First-principles data

- mercury sulfide (HgS) in P6_3mc: Stillinger-Weber (force field) volume 25 A^3/atom; vs expt.: HgS (F-43m): volume 25.05 Å³/atom (diffraction)
- MnZnPI in Cm, +2.25% biaxial strain in the (010) plane: PET-OMat-S (machine-learned potential) (remark: doubtful) E_strained − E_unstrained 3.870 meV atom⁻¹, ⟨σ∥⟩ (tension positive) 1.003 GPa
- zirconium titanium oxide (ZrTiO4) in P-4m2, at 5 GPa: rSCAN volume 10 A^3/atom
- Ga4Al2P5Sb in Cm, -0.8% biaxial strain in the (010) plane: HSE06@PBE theoretical band-gap energy 1.4 eV